{"formula": "LiB6C", "sg": "Amm2", "xc": "DFT-r2SCAN", "static dielectric constant κ": 10.9}
{"formula": "orthorhombic Li3NbO4 (lithium orthoniobate)", "sg": "Pmn2_1", "xc": "DFT-r2SCAN", "static dielectric constant κ": 6.5, "expt.": "Li3NbO4 (I-43m): static permittivity 15.8 (polycrystal, microwave dielectric measurement)"}